Relaxed structures from a DFT study of interstitial Fe in MoSi2 (P6222)

They can include metastable forms and reference structures, such as a clean host or a free molecule. Learned potentials proposed many of the starting structures, and made any amorphous part.

A periodic cell (FeMo24Si48, charge -2), relaxed in HSE06:
73
Lattice="0 -7.9397 -6.5772 0 -7.9397 6.5772 -9.1679 0 -6.5772" pbc="T T T"
Si -7.782 -8.602 -10.775
Si -7.966 -4.614 -8.77
Mo -7.997 -9.94 -8.72
Si -5.702 -8.583 -8.748
Si -8.053 -7.264 -8.746
Mo -5.692 -5.933 -8.738
Si -9.052 -14.351 -6.775
Si -6.839 -13.201 -6.595
Mo -4.583 -11.909 -6.562
Si -6.857 -10.613 -6.568
Si -4.589 -9.243 -6.585
Mo -2.364 -8.012 -6.644
Mo -6.88 -7.928 -6.57
Si -9.162 -6.65 -6.57
Si -4.566 -6.663 -6.583
Si -6.871 -5.258 -6.575
Mo -9.167 -3.995 -6.596
Si -6.876 -2.631 -6.572
Mo -4.583 -3.971 -6.538
Fe -0.001 -7.937 -5.48
Si -5.687 -15.188 -4.376
Si -5.741 -12.558 -4.363
Si -7.987 -11.283 -4.383
Si -3.431 -11.261 -4.366
Mo -5.729 -9.916 -4.396
Si -8.036 -8.592 -4.397
Si -3.485 -8.63 -4.373
Si -5.713 -7.278 -4.395
Mo -3.453 -5.953 -4.379
Mo -8.027 -5.944 -4.394
Si -1.133 -4.661 -4.4
Si -5.777 -4.593 -4.386
Si -8.038 -3.279 -4.402
Si -3.394 -3.345 -4.387
Mo -5.72 -1.985 -4.382
Mo -7.931 -13.856 -4.319
Mo -1.242 -9.961 -4.321
Si -1.39 -7.276 -4.199
Si -3.481 -15.243 -2.196
Mo -1.167 -13.879 -2.243
Si -3.434 -12.573 -2.174
Si -1.209 -11.267 -2.193
Si -5.74 -11.247 -2.174
Mo -8.007 -9.942 -2.241
Mo -3.482 -9.948 -2.161
Si -5.694 -8.578 -2.195
Si -1.121 -8.615 -2.169
Si -8.031 -7.303 -2.224
Si -3.472 -7.298 -2.172
Mo -5.695 -5.924 -2.232
Si -7.979 -4.598 -2.22
Si -3.439 -4.623 -2.194
Si -5.735 -3.319 -2.195
Si -1.195 -3.344 -2.222
Mo -3.479 -2.017 -2.233
Mo -1.176 -5.943 -2.142
Si -0.115 -1.526 -0.196
Mo -6.803 -7.867 -0.068
Si -2.292 -13.248 0.005
Mo -0.001 -11.884 -0.018
Si -2.297 -10.621 0.004
Si -4.601 -9.218 -0.006
Si -0.006 -9.229 0.007
Mo -2.287 -7.951 0.008
Si -4.579 -6.638 -0.009
Si -2.311 -5.266 0.01
Si -2.33 -2.679 -0.019
Mo -1.145 -9.932 2.183
Si -3.458 -8.6 2.183
Si -1.134 -7.288 2.179
Mo -3.445 -5.962 2.181
Si -1.183 -4.594 2.195
Si -1.144 -8.58 4.353

A periodic cell (FeMo24Si48), relaxed in HSE06:
73
Lattice="0 -7.9397 -6.5772 0 -7.9397 6.5772 -9.1679 0 -6.5772" pbc="T T T"
Si -7.778 -8.594 -10.772
Si -5.692 -8.583 -8.757
Si -7.964 -4.608 -8.767
Mo -7.996 -9.941 -8.72
Si -8.058 -7.261 -8.742
Mo -5.693 -5.937 -8.731
Si -9.058 -14.36 -6.776
Si -6.841 -13.199 -6.593
Mo -4.584 -11.909 -6.574
Si -6.848 -10.613 -6.568
Si -4.595 -9.239 -6.585
Mo -2.354 -8.005 -6.649
Mo -6.88 -7.934 -6.575
Si -9.16 -6.65 -6.569
Si -4.56 -6.665 -6.579
Si -6.873 -5.254 -6.575
Mo -9.165 -3.992 -6.598
Si -6.866 -2.633 -6.567
Mo -4.583 -3.971 -6.545
Fe -0.006 -7.94 -5.473
Si -5.685 -15.18 -4.381
Si -5.738 -12.559 -4.363
Si -7.998 -11.285 -4.386
Si -3.436 -11.26 -4.365
Mo -5.727 -9.914 -4.4
Si -8.028 -8.594 -4.399
Si -3.48 -8.641 -4.375
Si -5.719 -7.275 -4.394
Mo -3.454 -5.953 -4.379
Mo -8.029 -5.941 -4.394
Si -1.124 -4.663 -4.399
Si -5.771 -4.596 -4.383
Si -8.046 -3.278 -4.402
Si -3.401 -3.34 -4.382
Mo -5.716 -1.983 -4.38
Mo -7.936 -13.856 -4.318
Mo -1.242 -9.961 -4.312
Si -1.394 -7.274 -4.194
Si -3.483 -15.239 -2.2
Mo -1.172 -13.879 -2.241
Si -3.429 -12.58 -2.181
Si -1.217 -11.275 -2.187
Si -5.746 -11.239 -2.182
Mo -8 -9.942 -2.239
Mo -3.483 -9.945 -2.152
Si -5.691 -8.582 -2.196
Si -1.114 -8.615 -2.166
Si -8.033 -7.301 -2.227
Si -3.479 -7.299 -2.181
Mo -5.7 -5.933 -2.228
Si -7.975 -4.595 -2.217
Si -3.432 -4.627 -2.198
Si -5.742 -3.315 -2.2
Si -1.2 -3.345 -2.216
Mo -3.472 -2.008 -2.226
Mo -1.175 -5.939 -2.138
Si -0.115 -1.522 -0.197
Mo -6.809 -7.877 -0.068
Si -2.3 -13.243 0.006
Mo -0.003 -11.885 -0.025
Si -2.294 -10.624 0.006
Si -4.606 -9.216 -0.002
Si -0.014 -9.233 0.007
Mo -2.286 -7.951 0.003
Si -4.575 -6.642 -0.01
Si -2.318 -5.264 0.009
Si -2.327 -2.678 -0.014
Mo -1.144 -9.937 2.187
Si -3.45 -8.608 2.183
Si -1.143 -7.286 2.178
Mo -3.446 -5.964 2.177
Si -1.177 -4.593 2.192
Si -1.135 -8.581 4.349

A periodic cell (FeMo24Si48, charge +2), relaxed in HSE06 with forces of up to 0.20 eV/Å left:
73
Lattice="0 -7.9397 -6.5772 0 -7.9397 6.5772 -9.1679 0 -6.5772" pbc="T T T"
Si -8.05 -8.601 -10.954
Mo -8.024 -9.923 -8.78
Si -8.05 -7.283 -8.768
Si -7.997 -4.615 -8.768
Si -5.707 -8.619 -8.719
Mo -5.73 -5.956 -8.699
Si -7.226 -13.095 -6.818
Si -6.866 -10.578 -6.561
Si -9.149 -9.25 -6.565
Si -4.58 -9.246 -6.577
Mo -6.872 -7.947 -6.564
Mo -2.302 -7.936 -6.556
Si -9.144 -6.652 -6.566
Si -4.574 -6.646 -6.56
Si -6.884 -5.265 -6.56
Mo -9.158 -3.975 -6.556
Mo -4.587 -3.962 -6.563
Si -6.878 -2.665 -6.578
Si -9.165 -1.311 -6.581
Mo -8.067 -13.924 -4.368
Si -8.016 -11.269 -4.384
Si -3.408 -11.248 -4.378
Mo -5.735 -9.914 -4.375
Mo -1.146 -9.925 -4.392
Si -8.037 -8.604 -4.366
Si -3.461 -8.617 -4.414
Si -5.726 -7.281 -4.364
Si -1.125 -7.287 -4.369
Mo -8.007 -5.964 -4.37
Mo -3.454 -5.945 -4.371
Si -5.735 -4.627 -4.361
Si -1.168 -4.622 -4.365
Si -8 -3.293 -4.416
Si -3.422 -3.306 -4.366
Mo -5.729 -1.993 -4.377
Si -5.765 -15.306 -4.237
Si -5.698 -12.48 -4.235
Si -3.377 -7.337 -2.318
Si -8.089 -4.571 -2.319
Si -3.467 -15.236 -2.192
Mo -1.143 -13.897 -2.172
Si -3.414 -12.569 -2.19
Si -1.203 -11.244 -2.19
Mo -8.03 -9.947 -2.198
Mo -3.437 -9.928 -2.203
Si -5.689 -8.603 -2.165
Si -1.094 -8.605 -2.19
Si -8.071 -7.296 -2.179
Mo -1.153 -5.955 -2.173
Si -3.394 -4.616 -2.179
Si -5.775 -3.308 -2.164
Si -1.151 -3.314 -2.187
Mo -3.431 -1.964 -2.199
Si -5.756 -11.233 -2.142
Mo -5.73 -5.956 -2.139
Si -4.238 -6.767 -0.233
Si -0.055 -14.627 0.013
Si -2.316 -13.198 0.01
Mo -0.055 -11.865 0
Si -2.309 -10.599 0.013
Si -4.593 -9.276 0.016
Mo -6.931 -8.004 -0.021
Mo -2.236 -7.985 0.001
Si -2.239 -5.224 0.012
Mo -4.526 -3.904 -0.02
Si -2.294 -2.659 -0.005
Fe -5.73 -5.951 0.785
Mo -1.146 -9.924 2.196
Si -3.446 -8.58 2.194
Si -1.126 -7.286 2.212
Mo -3.391 -5.928 2.209
Si -1.168 -4.624 2.209
Si -1.145 -8.597 4.39

A periodic cell (FeMo24Si48, charge +2, net moment 2 μB), relaxed in HSE06 with forces of up to 0.12 eV/Å left:
73
Lattice="0 -7.9397 -6.5772 0 -7.9397 6.5772 -9.1679 0 -6.5772" pbc="T T T"
Si -8.081 -8.606 -10.971
Mo -8.032 -9.926 -8.784
Si -8.059 -7.292 -8.777
Mo -5.731 -5.956 -8.774
Si -8.005 -4.605 -8.785
Si -5.692 -8.663 -8.665
Si -7.135 -13.105 -6.794
Mo -4.559 -11.844 -6.598
Si -6.861 -10.574 -6.563
Si -4.567 -9.263 -6.56
Si -9.163 -9.248 -6.577
Mo -6.872 -7.937 -6.577
Mo -2.297 -7.942 -6.576
Si -9.154 -6.651 -6.581
Si -4.565 -6.646 -6.587
Si -6.893 -5.266 -6.587
Mo -9.159 -3.969 -6.575
Mo -4.586 -3.974 -6.577
Si -6.893 -2.646 -6.559
Fe -5.728 -13.887 -5.493
Mo -8.092 -13.899 -4.362
Si -8.042 -11.253 -4.391
Si -3.382 -11.241 -4.396
Mo -5.741 -9.871 -4.357
Mo -1.147 -9.924 -4.397
Si -8.044 -8.592 -4.375
Si -3.446 -8.598 -4.409
Si -5.729 -7.272 -4.386
Si -1.14 -7.271 -4.385
Mo -8.02 -5.966 -4.391
Mo -3.442 -5.943 -4.393
Si -5.732 -4.638 -4.383
Si -1.161 -4.632 -4.377
Si -8.013 -3.312 -4.411
Si -3.418 -3.317 -4.375
Mo -5.721 -2.036 -4.356
Si -5.795 -15.493 -4.171
Si -5.668 -12.294 -4.161
Si -3.386 -7.317 -2.297
Si -8.083 -4.592 -2.297
Si -3.46 -15.245 -2.21
Mo -1.135 -13.889 -2.172
Si -3.406 -12.561 -2.201
Si -1.196 -11.245 -2.201
Mo -8.045 -9.929 -2.202
Mo -3.432 -9.927 -2.206
Si -5.688 -8.568 -2.173
Si -1.099 -8.606 -2.201
Si -8.064 -7.298 -2.177
Mo -5.731 -5.957 -2.184
Mo -1.16 -5.96 -2.173
Si -3.4 -4.614 -2.176
Si -5.78 -3.343 -2.171
Si -1.164 -3.315 -2.206
Mo -3.417 -1.983 -2.201
Si -5.772 -11.185 -2.084
Si -4.329 -6.758 -0.21
Si -0.026 -14.608 0.007
Si -2.304 -13.198 -0.005
Mo -0.032 -11.871 -0.014
Si -2.294 -10.603 0.001
Si -4.597 -9.28 0.014
Mo -6.896 -8.006 -0.02
Mo -2.255 -7.979 -0.016
Si -2.268 -5.244 0.006
Si -2.278 -2.661 -0.018
Si -0.009 -1.311 -0.017
Mo -1.147 -9.923 2.177
Si -3.416 -8.595 2.191
Si -1.133 -7.277 2.199
Mo -3.369 -5.954 2.214
Si -1.154 -4.639 2.193
Si -1.13 -8.596 4.373

A periodic cell (FeMo24Si48, charge +1, net moment 1 μB), relaxed in HSE06 with forces of up to 0.14 eV/Å left:
73
Lattice="0 -7.9397 -6.5772 0 -7.9397 6.5772 -9.1679 0 -6.5772" pbc="T T T"
Si -8.052 -8.602 -10.96
Mo -8.03 -9.924 -8.781
Si -8.051 -7.289 -8.765
Si -8.003 -4.611 -8.769
Si -5.699 -8.638 -8.689
Mo -5.731 -5.956 -8.716
Si -7.209 -13.103 -6.825
Mo -4.544 -11.822 -6.608
Si -6.86 -10.575 -6.556
Si -9.153 -9.252 -6.569
Si -4.575 -9.263 -6.57
Mo -6.87 -7.946 -6.56
Mo -2.296 -7.938 -6.563
Si -9.152 -6.649 -6.574
Si -4.572 -6.646 -6.567
Si -6.886 -5.265 -6.567
Mo -9.161 -3.972 -6.562
Mo -4.587 -3.964 -6.56
Si -6.883 -2.648 -6.57
Fe -5.728 -13.89 -5.69
Mo -8.06 -13.906 -4.357
Si -8.023 -11.263 -4.388
Si -3.408 -11.246 -4.384
Mo -5.737 -9.896 -4.353
Mo -1.147 -9.924 -4.39
Si -8.041 -8.6 -4.371
Si -3.456 -8.614 -4.417
Si -5.728 -7.282 -4.37
Si -1.127 -7.284 -4.375
Mo -8.016 -5.966 -4.385
Mo -3.445 -5.943 -4.386
Si -5.734 -4.626 -4.367
Si -1.163 -4.625 -4.371
Si -8.005 -3.296 -4.419
Si -3.419 -3.31 -4.371
Mo -5.726 -2.01 -4.353
Si -5.78 -15.39 -4.193
Si -5.682 -12.395 -4.19
Si -3.374 -7.334 -2.322
Si -8.092 -4.575 -2.321
Si -3.462 -15.239 -2.194
Mo -1.145 -13.891 -2.179
Si -3.415 -12.563 -2.188
Si -1.202 -11.246 -2.194
Mo -8.05 -9.942 -2.206
Mo -3.433 -9.927 -2.204
Si -5.69 -8.587 -2.168
Si -1.094 -8.606 -2.193
Si -8.069 -7.302 -2.183
Mo -5.731 -5.956 -2.168
Mo -1.152 -5.96 -2.179
Si -3.397 -4.611 -2.181
Si -5.775 -3.324 -2.167
Si -1.158 -3.312 -2.2
Mo -3.413 -1.97 -2.207
Si -5.765 -11.213 -2.111
Si -4.255 -6.761 -0.242
Si -0.035 -14.626 0.012
Si -2.306 -13.201 0.002
Mo -0.049 -11.87 -0.003
Si -2.304 -10.598 0.009
Si -4.598 -9.279 0.021
Mo -6.911 -8.025 -0.033
Mo -2.239 -7.98 -0.003
Si -2.257 -5.226 0.01
Si -2.284 -2.652 -0.009
Si -0.006 -1.319 -0.01
Mo -1.147 -9.923 2.179
Si -3.438 -8.587 2.19
Si -1.13 -7.284 2.206
Mo -3.401 -5.946 2.219
Si -1.166 -4.626 2.203
Si -1.138 -8.6 4.379

A periodic cell (FeMo24Si48, net moment 2 μB), relaxed in DD-RSH-CAM with forces of up to 0.14 eV/Å left:
73
Lattice="0 -7.9397 -6.5772 0 -7.9397 6.5772 -9.1679 0 -6.5772" pbc="T T T"
Si -8.067 -8.593 -10.967
Mo -8.028 -9.928 -8.785
Si -8.046 -7.284 -8.771
Si -8.01 -4.606 -8.779
Si -5.706 -8.677 -8.662
Mo -5.732 -5.956 -8.747
Si -7.159 -13.11 -6.822
Mo -4.563 -11.832 -6.61
Si -6.861 -10.582 -6.561
Si -9.155 -9.258 -6.572
Si -4.567 -9.269 -6.564
Mo -6.873 -7.949 -6.565
Mo -2.293 -7.942 -6.572
Si -9.154 -6.651 -6.58
Si -4.571 -6.645 -6.583
Si -6.886 -5.266 -6.583
Mo -9.164 -3.969 -6.57
Mo -4.583 -3.961 -6.565
Si -6.892 -2.641 -6.564
Fe -5.728 -13.89 -5.535
Mo -8.082 -13.883 -4.351
Si -8.03 -11.252 -4.394
Si -3.393 -11.255 -4.39
Mo -5.733 -9.873 -4.361
Mo -1.147 -9.923 -4.395
Si -8.044 -8.59 -4.374
Si -3.451 -8.607 -4.417
Si -5.719 -7.269 -4.384
Si -1.133 -7.274 -4.38
Mo -8.026 -5.96 -4.399
Mo -3.437 -5.947 -4.399
Si -5.742 -4.639 -4.381
Si -1.159 -4.624 -4.373
Si -8.01 -3.302 -4.419
Si -3.416 -3.319 -4.375
Mo -5.73 -2.033 -4.363
Si -5.775 -15.474 -4.15
Si -5.688 -12.311 -4.146
Si -3.369 -7.33 -2.313
Si -8.096 -4.581 -2.313
Si -3.456 -15.245 -2.203
Mo -1.136 -13.89 -2.175
Si -3.419 -12.568 -2.194
Si -1.199 -11.247 -2.194
Mo -8.049 -9.935 -2.205
Mo -3.435 -9.924 -2.207
Si -5.695 -8.572 -2.177
Si -1.097 -8.604 -2.193
Si -8.057 -7.288 -2.186
Mo -5.731 -5.956 -2.197
Mo -1.16 -5.96 -2.174
Si -3.409 -4.624 -2.183
Si -5.769 -3.339 -2.176
Si -1.16 -3.315 -2.198
Mo -3.417 -1.978 -2.206
Si -5.759 -11.175 -2.083
Si -4.305 -6.754 -0.24
Si -0.015 -14.615 0.011
Si -2.304 -13.2 -0.003
Mo -0.045 -11.873 -0.006
Si -2.301 -10.593 0.005
Si -4.596 -9.271 0.017
Mo -6.891 -8.015 -0.036
Mo -2.241 -7.978 -0.005
Si -2.277 -5.237 0.01
Si -2.288 -2.655 -0.016
Si -0.002 -1.316 -0.017
Mo -1.147 -9.923 2.182
Si -3.431 -8.597 2.185
Si -1.134 -7.285 2.203
Mo -3.38 -5.968 2.226
Si -1.161 -4.635 2.198
Si -1.136 -8.597 4.38

A periodic cell (FeMo24Si48, charge -1, net moment 1 μB), relaxed in DD-RSH-CAM with forces of up to 0.16 eV/Å left:
73
Lattice="0 -7.9397 -6.5772 0 -7.9397 6.5772 -9.1679 0 -6.5772" pbc="T T T"
Si -7.754 -8.597 -10.729
Si -7.975 -4.616 -8.772
Mo -7.995 -9.946 -8.708
Si -5.701 -8.581 -8.744
Si -8.056 -7.252 -8.727
Mo -5.706 -5.937 -8.746
Si -9.029 -14.341 -6.816
Si -6.835 -13.2 -6.587
Mo -9.167 -11.887 -6.598
Mo -4.582 -11.909 -6.566
Si -6.852 -10.611 -6.565
Si -4.591 -9.239 -6.584
Mo -2.355 -7.983 -6.637
Mo -6.877 -7.928 -6.569
Si -4.575 -6.652 -6.582
Si -9.164 -6.648 -6.563
Si -6.875 -5.26 -6.576
Mo -9.167 -3.992 -6.597
Si -6.877 -2.632 -6.574
Mo -4.582 -3.971 -6.549
Fe -0.001 -7.939 -5.469
Si -5.681 -15.187 -4.387
Si -5.744 -12.555 -4.366
Si -7.993 -11.276 -4.391
Si -3.428 -11.263 -4.368
Mo -5.727 -9.917 -4.393
Si -8.036 -8.593 -4.402
Si -3.49 -8.631 -4.383
Si -5.717 -7.28 -4.393
Mo -3.46 -5.95 -4.377
Mo -8.027 -5.941 -4.396
Si -1.133 -4.663 -4.398
Si -5.774 -4.596 -4.385
Si -8.037 -3.277 -4.4
Si -3.398 -3.341 -4.386
Mo -5.714 -1.986 -4.378
Mo -7.957 -13.859 -4.33
Mo -1.216 -9.959 -4.33
Si -1.417 -7.279 -4.154
Mo -1.167 -13.876 -2.252
Si -3.48 -15.237 -2.199
Si -3.432 -12.573 -2.177
Si -1.202 -11.265 -2.195
Si -5.742 -11.248 -2.177
Mo -8.006 -9.945 -2.25
Mo -3.471 -9.945 -2.168
Si -5.695 -8.584 -2.196
Si -1.117 -8.626 -2.151
Si -8.021 -7.31 -2.243
Si -3.473 -7.3 -2.169
Mo -5.703 -5.933 -2.224
Si -7.979 -4.602 -2.223
Si -3.438 -4.621 -2.19
Si -5.736 -3.321 -2.19
Si -1.196 -3.339 -2.224
Mo -3.474 -2.008 -2.224
Mo -1.178 -5.935 -2.131
Si -0.137 -1.538 -0.238
Mo -6.811 -7.897 -0.059
Si -2.29 -13.248 0.002
Si -2.292 -10.621 0.003
Si -4.593 -9.229 -0.005
Si -0.004 -9.232 0.014
Mo -2.29 -7.952 0.007
Si -4.577 -6.64 -0.009
Si -2.315 -5.268 0.012
Si -2.333 -2.678 -0.011
Mo -1.148 -9.935 2.182
Si -3.454 -8.598 2.185
Si -1.136 -7.286 2.173
Mo -3.447 -5.959 2.183
Si -1.178 -4.601 2.187
Si -1.154 -8.572 4.334

A periodic cell (FeMo24Si48, charge -2), relaxed in DD-RSH-CAM with forces of up to 0.15 eV/Å left:
73
Lattice="0 -7.9397 -6.5772 0 -7.9397 6.5772 -9.1679 0 -6.5772" pbc="T T T"
Si -7.781 -8.599 -10.776
Si -7.971 -4.617 -8.771
Mo -7.993 -9.938 -8.724
Si -5.702 -8.581 -8.748
Si -8.053 -7.262 -8.746
Mo -5.693 -5.933 -8.739
Si -9.05 -14.352 -6.773
Si -6.839 -13.203 -6.591
Mo -4.584 -11.909 -6.562
Si -6.857 -10.611 -6.568
Si -4.589 -9.242 -6.585
Mo -2.366 -8.007 -6.644
Mo -6.88 -7.928 -6.569
Si -4.566 -6.659 -6.581
Si -9.162 -6.647 -6.57
Si -6.872 -5.259 -6.576
Mo -9.165 -3.991 -6.595
Si -6.876 -2.629 -6.573
Mo -4.583 -3.97 -6.543
Fe -0.001 -7.937 -5.48
Si -5.688 -15.188 -4.38
Si -5.741 -12.558 -4.363
Si -7.99 -11.282 -4.385
Si -3.431 -11.261 -4.366
Mo -5.727 -9.916 -4.397
Si -8.035 -8.593 -4.397
Si -3.483 -8.63 -4.377
Si -5.713 -7.277 -4.394
Mo -3.449 -5.951 -4.377
Mo -8.023 -5.947 -4.393
Si -1.131 -4.661 -4.4
Si -5.774 -4.594 -4.386
Si -8.039 -3.279 -4.402
Si -3.397 -3.344 -4.387
Mo -5.722 -1.988 -4.38
Mo -7.934 -13.853 -4.318
Mo -1.239 -9.965 -4.32
Si -1.391 -7.278 -4.2
Si -3.478 -15.24 -2.196
Mo -1.162 -13.876 -2.242
Si -3.432 -12.573 -2.174
Si -1.204 -11.264 -2.194
Si -5.742 -11.247 -2.175
Mo -8.012 -9.945 -2.241
Mo -3.481 -9.948 -2.163
Si -5.697 -8.58 -2.195
Si -1.121 -8.617 -2.169
Si -8.029 -7.304 -2.224
Si -3.472 -7.3 -2.172
Mo -5.696 -5.926 -2.231
Si -7.978 -4.599 -2.219
Si -3.439 -4.622 -2.193
Si -5.734 -3.319 -2.193
Si -1.196 -3.342 -2.221
Mo -3.478 -2.014 -2.231
Mo -1.181 -5.944 -2.145
Si -0.118 -1.526 -0.195
Mo -6.801 -7.873 -0.067
Si -2.293 -13.25 0.004
Mo -0.004 -11.888 -0.016
Si -2.296 -10.62 0.003
Si -4.602 -9.221 -0.005
Si -0.006 -9.231 0.006
Mo -2.288 -7.95 0.009
Si -4.58 -6.638 -0.009
Si -2.312 -5.268 0.009
Si -2.329 -2.677 -0.015
Mo -1.148 -9.931 2.184
Si -3.457 -8.601 2.184
Si -1.135 -7.287 2.179
Mo -3.446 -5.963 2.18
Si -1.18 -4.596 2.194
Si -1.146 -8.579 4.354

A periodic cell (FeMo24Si48), relaxed in DD-RSH-CAM:
73
Lattice="0 -7.9397 -6.5772 0 -7.9397 6.5772 -9.1679 0 -6.5772" pbc="T T T"
Si -7.776 -8.595 -10.772
Si -5.695 -8.584 -8.758
Si -7.967 -4.609 -8.767
Mo -7.996 -9.942 -8.721
Si -8.057 -7.261 -8.741
Mo -5.695 -5.937 -8.733
Si -9.058 -14.358 -6.775
Si -6.841 -13.2 -6.591
Mo -4.584 -11.909 -6.572
Si -6.848 -10.611 -6.568
Si -4.594 -9.238 -6.586
Mo -2.35 -8 -6.646
Mo -6.879 -7.934 -6.574
Si -4.561 -6.662 -6.578
Si -9.159 -6.648 -6.569
Si -6.873 -5.256 -6.575
Mo -9.165 -3.994 -6.597
Si -6.866 -2.632 -6.569
Mo -4.583 -3.971 -6.547
Fe -0.004 -7.939 -5.472
Si -5.686 -15.18 -4.383
Si -5.738 -12.559 -4.363
Si -8 -11.284 -4.387
Si -3.436 -11.259 -4.365
Mo -5.727 -9.914 -4.399
Si -8.027 -8.595 -4.399
Si -3.48 -8.64 -4.378
Si -5.721 -7.274 -4.394
Mo -3.456 -5.951 -4.38
Mo -8.029 -5.941 -4.394
Si -1.123 -4.663 -4.399
Si -5.77 -4.597 -4.383
Si -8.047 -3.277 -4.402
Si -3.402 -3.339 -4.382
Mo -5.715 -1.985 -4.381
Mo -7.941 -13.857 -4.32
Mo -1.236 -9.961 -4.317
Si -1.394 -7.274 -4.194
Si -3.481 -15.238 -2.199
Mo -1.171 -13.878 -2.242
Si -3.428 -12.581 -2.182
Si -1.213 -11.273 -2.189
Si -5.746 -11.239 -2.182
Mo -8.001 -9.943 -2.24
Mo -3.48 -9.944 -2.154
Si -5.692 -8.583 -2.196
Si -1.114 -8.616 -2.165
Si -8.034 -7.301 -2.228
Si -3.478 -7.298 -2.182
Mo -5.702 -5.934 -2.226
Si -7.976 -4.596 -2.216
Si -3.433 -4.628 -2.197
Si -5.741 -3.315 -2.198
Si -1.2 -3.344 -2.215
Mo -3.471 -2.007 -2.225
Mo -1.176 -5.939 -2.139
Si -0.114 -1.523 -0.196
Mo -6.813 -7.882 -0.066
Si -2.301 -13.244 0.005
Mo -0.003 -11.884 -0.023
Si -2.294 -10.622 0.005
Si -4.606 -9.22 -0.001
Si -0.013 -9.235 0.006
Mo -2.287 -7.95 0.004
Si -4.576 -6.643 -0.01
Si -2.319 -5.267 0.009
Si -2.327 -2.677 -0.013
Mo -1.144 -9.937 2.187
Si -3.449 -8.608 2.183
Si -1.144 -7.285 2.177
Mo -3.446 -5.964 2.178
Si -1.174 -4.594 2.192
Si -1.136 -8.58 4.349

A periodic cell (FeMo24Si48, net moment 2 μB), relaxed in DD-RSH-CAM with forces of up to 0.11 eV/Å left:
73
Lattice="0 -7.9397 -6.5772 0 -7.9397 6.5772 -9.1679 0 -6.5772" pbc="T T T"
Si -7.719 -8.614 -10.723
Si -7.974 -4.617 -8.767
Mo -8.001 -9.943 -8.716
Si -5.696 -8.58 -8.743
Si -8.057 -7.254 -8.728
Mo -5.705 -5.941 -8.749
Si -9.035 -14.305 -6.821
Si -6.831 -13.199 -6.581
Mo -4.584 -11.909 -6.559
Si -6.853 -10.611 -6.567
Si -4.59 -9.239 -6.588
Mo -2.345 -7.973 -6.633
Mo -6.876 -7.929 -6.567
Si -9.163 -6.648 -6.562
Si -4.575 -6.649 -6.584
Si -6.872 -5.264 -6.576
Mo -9.165 -3.992 -6.587
Mo -4.582 -3.97 -6.552
Si -6.871 -2.638 -6.576
Fe 0 -7.94 -5.467
Si -5.677 -15.183 -4.391
Si -5.744 -12.556 -4.361
Si -7.993 -11.276 -4.39
Si -3.427 -11.263 -4.364
Mo -5.724 -9.92 -4.399
Si -8.033 -8.595 -4.404
Si -3.494 -8.635 -4.388
Si -5.719 -7.278 -4.393
Mo -8.025 -5.946 -4.395
Mo -3.461 -5.947 -4.379
Si -1.135 -4.656 -4.396
Si -5.771 -4.6 -4.384
Si -8.036 -3.283 -4.398
Si -3.399 -3.338 -4.384
Mo -5.71 -1.991 -4.382
Mo -7.971 -13.859 -4.332
Mo -1.203 -9.958 -4.334
Si -1.451 -7.261 -4.149
Mo -1.166 -13.877 -2.254
Mo -8.008 -9.945 -2.253
Si -3.476 -15.233 -2.206
Si -3.434 -12.571 -2.179
Si -1.202 -11.264 -2.191
Si -5.741 -11.25 -2.179
Mo -3.47 -9.941 -2.172
Si -5.699 -8.588 -2.204
Si -1.117 -8.624 -2.151
Si -8.024 -7.313 -2.242
Si -3.479 -7.301 -2.168
Mo -5.709 -5.936 -2.22
Si -7.977 -4.602 -2.222
Si -3.441 -4.62 -2.186
Si -5.734 -3.323 -2.187
Si -1.198 -3.34 -2.223
Mo -3.466 -2.005 -2.221
Mo -1.174 -5.938 -2.137
Si -0.134 -1.574 -0.244
Mo -6.822 -7.906 -0.056
Si -2.297 -13.241 0
Mo -0.003 -11.887 -0.008
Si -2.295 -10.615 0.003
Si -4.592 -9.231 -0.008
Si -0.005 -9.231 0.014
Mo -2.291 -7.95 0.01
Si -4.578 -6.64 -0.012
Si -2.315 -5.267 0.01
Si -2.338 -2.68 -0.005
Mo -1.146 -9.93 2.183
Si -3.451 -8.6 2.185
Si -1.137 -7.284 2.171
Mo -3.448 -5.958 2.178
Si -1.177 -4.603 2.189
Si -1.151 -8.569 4.335
